Computed values

At the LDA level, rhombohedral GeSbS3 (R-3, #148) shows a c33 of 38.13 GPa, a c44 of 14.48 GPa and a Hill-averaged Poisson ratio of 0.280.
At the r2SCAN level, LaIrAs (I41md) (+1% biaxial strain in the (100) plane) shows a lattice parameter c of 15.08 Å, a crystallographic density D_x of 10.07 g/cm^3, a mean NN distance of 2.717 Å, a minimum first-shell coordination distance d_min of As of 2.457 Å, a maximum first-shell bond length around arsenic of 2.485 Å and a strain perpendicular to the (100) plane of -1.186 %.
According to PET-OMat-S (machine-learned potential), tetragonal SnAuMg4 (I422, #97) has a bulk elastic modulus of 49 GPa.
At the r2SCAN level, Cs6OTe2 (Fm-3m) shows a CBM effective mass of 0.36 m0.
According to r2SCAN+D3(BJ)-ATM, orthorhombic ZnPtRhNb (F222, #22) has a density of states within about 0.4 eV of the Fermi energy of 0.431 states/eV per atom.
At the r2SCAN level, trigonal disodium selenide (Na2Se) (P-3m1, #164) (remark: doubtful) shows a lattice parameter c of 4.792 Å.
According to HSE06, tetragonal Ag2CaGe2 (I4/mmm, #139) (uniaxially strained by -1% along [110]) has a V/N of 21 Å^3/atom. When unstrained Ag2CaGe2 (I4/mmm) is measured, the volume is 20.49 Å³/atom (diffraction).
At the LAK level, cubic TaCsN2 (Fd-3m, #227) (in the CsVN2 lattice) shows a calculated band gap of 3.4 eV.
According to rev-vdW-DF2, BaSrHgSb2 (Cmc21) (remark: doubtful: it includes the strain energy of another functional's geometry) has a formation energy of -0.9 eV/atom.
At the HSE06 level, tetragonal Zn3BeTe4 (P-4m2, #115) shows a calculated lowest direct bandgap of 2.651 eV.
According to LDA, tetragonal Sr2Se3 (I41md, #109) (remark: without LO-TO splitting) has a top zone-centre optical mode of 212 cm⁻¹.
According to HSE06, RbNaAg2Se2 (P-3m1) has a calculated band gap of 0.9 eV.
According to HSE06, orthorhombic TiZrHf2O8 (Cmm2, #35) (-1.2% (001) biaxial strain) has a V/N of 12 Å^3/atom.
At the PET-OMAD-S (machine-learned potential) level, W2TaSi6 (Fmmm) shows a G_VRH of 151.8 GPa, a Young's modulus (Voigt–Reuss–Hill average) of 363.9 GPa, a Hill-averaged Poisson ratio of 0.198, a polycrystalline longitudinal elastic wave velocity v_l of 6.464 km/s, a polycrystalline shear wave velocity of 3.965 km/s and an elastic-constant Debye temperature T_D of 544.5 K.
At the r2SCAN level, NiB (Cmcm) (+2.25% shear strain between [100] and [010]) shows a calculated band gap of 0.0 eV. In experiments on unstrained NiB (Cmcm), the band gap is 0 eV (metallic, no gap).
At the HSE06 level, monoclinic Al3InP2Sb2 (Cm, #8) (+1% (001) biaxial strain) shows a calculated lowest direct bandgap of 1.731 eV, an energy difference ΔE with respect to the unstrained lattice of 1.884 meV/atom and a direction-averaged in-plane stress σ_ip (positive for tension) of 1.161 GPa.
According to HSE06, cubic Ga6Ca4O13 (I-43m, #217) (in the Ca4Al6O13 lattice) has a min. optical phonon freq. at Γ (imag. as negative) of -53.16 cm⁻¹.
At the r2SCAN-L level, rhombohedral PtFrF6 (R-3m, #166) shows a V/N of 18 Å^3/atom.
At the r2SCAN level, trigonal PbMg2S3 (P-3m1, #164) (+1% (0001) biaxial strain) shows an energy difference ΔE with respect to the unstrained lattice of 1.587 meV/atom and a direction-averaged in-plane stress σ_ip (positive for tension) of 1.274 GPa.
According to HSE06, tetragonal cadmium carbodiimide (CdCN2) (I-42d, #122) (+1.5% (100) biaxial strain) (remark: without LO-TO splitting) has a top zone-centre optical mode of 2094 cm⁻¹.
At the r2SCAN+rVV10 level, CdCrSn (P4/nmm) shows a net spin moment of 0.0 Bohr magnetons per atom.
At the B3PW91 level, cubic InAgC4N4 (P-43m, #215) (under 1.5 GPa) shows a calculated band gap of 6.0 eV.
According to r2SCAN, orthorhombic SrBa2O3 (Immm, #71) (uniaxially strained by +3% along [010]) has a unit-cell edge length a of 3.788 Å, a lattice constant b of 5.580 Å, a lattice parameter c of 11.47 Å, a crystallographic density D_x of 5.620 g/cm^3, a mean NN distance of 2.641 Å and a minimum first-shell coordination distance d_min of Ba of 2.685 Å.
According to PBEsol, trigonal Al2GaP3 (P31m, #157) (remark: without LO-TO splitting) has a top zone-centre optical mode of 435 cm⁻¹.